Calculated properties

marcasite-type RuSb2 (Pnnm); PBE0; T_D: 389 K; vs lab value: Debye temperature = 359 K (single crystal, calorimetric, specific heat)